{"formula": "BAl3P3As", "sg": "Pmm2, orthorhombic", "xc": "HSE06", "remark": "doubtful: it includes the strain energy of another functional's geometry", "formation energy [eV/atom]": -0.4}
{"formula": "Rb2Na2HgAs2", "sg": "R-3m, rhombohedral", "case": "lattice fixed to that of K2Na2HgAs2", "xc": "HSE06", "remark": "without LO-TO splitting", "highest zone-center phonon [cm-1]": 255}
{"formula": "VP4", "sg": "C2/m, monoclinic", "xc": "r²SCAN", "lattice constant a [Å]": 9.994, "lattice constant b [Å]": 3.205, "lattice constant c [Å]": 5.141, "density [g/cm³]": 3.725, "mean distance to the nearest neighbour [Å]": 2.247, "β of the conventional cell [°]": 108.8}
{"formula": "delafossite PdCoO2", "case": "shear strain of +1.2% between the [11-20] and [1-100] directions", "xc": "v2-sregTM", "density of states within about 0.2 eV of the Fermi level [states/eV per atom]": 0.142}
{"formula": "La2BCl", "sg": "R-3m, rhombohedral", "xc": "PBEsol", "elastic constant C13 [GPa]": 40.59, "elastic constant C33 [GPa]": 63.42, "elastic constant C44 [GPa]": 41.10, "Drude plasma energy (mean over directions) [eV]": 1.806, "Drude plasma energy (in the basal plane) [eV]": 1.949, "Drude plasma energy (along c) [eV]": 1.480}
{"formula": "ordered TiGe0.5Si0.5", "sg": "Pmma, orthorhombic", "xc": "PBEsol", "formation energy [eV/atom]": -0.4}
{"formula": "ordered Zn0.625Hg0.375S", "sg": "P3m1, trigonal", "xc": "PET-OMat-S (machine-learned potential)", "elastic constant C44 [GPa]": 21.91, "Poisson's ratio (Hill average)": 0.319, "longitudinal speed of sound in a polycrystal [km/s]": 4.098, "transverse speed of sound in a polycrystal [km/s]": 2.114, "elastic Debye temperature [K]": 249.2}
{"formula": "hexagonal La2O3", "sg": "P-3m1, trigonal", "case": "+1.5% uniaxial deformation along [1-100]", "xc": "r²SCAN", "volume [Å³/atom]": 16, "measured": "unstrained La2O3 (Ia-3): volume = 18.62 Å³/atom (diffraction)"}